[HSE] SnGe₃S₂TeSe [Cm], pressurized to 0.5 GPa: calculated bandgap = 0.26 eV
[HSE] Cu₄Cd₂Ge₂SeSTe₆ [Cm], -1.5% (001) biaxial strain: calculated bandgap = 0.81 eV
[r2SCAN+D3(BJ)] C₃H₉ClSi [P2₁/m]: calculated bandgap = 6.47 eV
[GGA-PBEsol] HfTaZr [P3m1]: calculated bandgap = 0.00 eV
[HSEsol] NbSn₂Se₂S₄ [C2/m], +1.5% (001) biaxial strain: calculated bandgap = 0.00 eV
[mTASK] C2H6Zn [P21/c]: calculated bandgap = 6.84 eV
[rMS-RPBEl] UPt₂Al₃ [P6/mmm] (remark: not the ground state): calculated bandgap = 0.00 eV
[HSE06+D3] alpha-KrF₂ [I4/mmm]: calculated bandgap = 5.42 eV
[r2SCAN0] C18H10Cl2O2Se2 [P-1]: calculated bandgap = 2.68 eV
[HSE06+D3(BJ)] VOBr₂ [Immm], antiferromagnetic order between adjacent (110) planes: calculated bandgap = 1.64 eV
[mBEEF] CaCdZnSi₂ [I-4m2]: calculated bandgap = 0.00 eV
[HSE] NiPdZn₁₀ [Imm2]: calculated bandgap = 0.00 eV
[BEEF-vdW] GaAl₄N₂P₃ [R3m], -1.6% (10-10) biaxial strain: calculated bandgap = 0.00 eV
[GGA-PBEsol] tetragonal Sr₃Ru₂O₇, -2% (110) biaxial strain: calculated bandgap = 0.00 eV
[GGA-PBEsol] CaGeSe₂O₈ [R-3m]: calculated bandgap = 1.50 eV
[HSE] Li₂ZnTi₃O₈ [P2₁3]: calculated bandgap = 4.94 eV
[HSE12s+SOC] IrNiCu₂ [C2/m]: calculated bandgap = 0.00 eV
[HSE06+D3(BJ)] C₄Se₆ [P2₁/c]: calculated bandgap = 1.82 eV
[HSEsol] InBr [Cmcm], -4.5% (010) biaxial strain: calculated bandgap = 0.64 eV; vs observed: InBr (Cmcm): band gap 2.13 eV (an indirect exciton gap, at 2 K, by wavelength-modulated absorption, on a single crystal)
[HSE] Nb₈Sn₃AuC₄ [Imm2], pressurized to 6 GPa: calculated bandgap = 0.00 eV
[vdW-DF2] Ta₂Nb₂SiC₂ [R3m], -1.2% (0001) biaxial strain: calculated bandgap = 0.00 eV
[HSE] Pt₃In [I4/mmm]: calculated bandgap = 0.00 eV; vs observed: Pt3In (Cu3Au type, Pm-3m): band gap 0 eV (a metal, no gap)
[DD-RSH-CAM] CaF₂ [P6₃/mmc], pressurized to 4 GPa: calculated bandgap = 11.95 eV; vs observed: CaF2 (Fm-3m) at ambient pressure: band gap 12.0 eV
[HSEsol] C₆H₁₆ClIN₂Zn [C2/c], pressurized to 2 GPa: calculated bandgap = 5.92 eV
[GAM] NbNi₄Co [F-43m]: calculated bandgap = 0.00 eV
[TM] Ba₂SiS₄ [Ama2]: calculated bandgap = 3.04 eV
[DFT-LDA] Ge₂N₂O [Cmc2₁]: calculated bandgap = 2.93 eV
[TM] Sn₂SiGe₂ [R3m], (0001)-plane biaxial strain: +2.4%, cell clamped out of plane: calculated bandgap = 0.00 eV
[r2SCAN0] MgZn₂SSe₂ [P3m1]: calculated bandgap = 1.80 eV
[r²SCAN] Ba2PdS [R-3m], on the lattice of Ba2PdSe: calculated bandgap = 1.16 eV
[r²SCAN] Mg3Al2SiO8 [Cm], +1% biaxial strain in the (010) plane, other dimensions held: calculated bandgap = 4.21 eV
[GGA-PBEsol] HgGa4As4Se [R3m], +1.2% uniaxial strain along [1-100]: calculated bandgap = 0.00 eV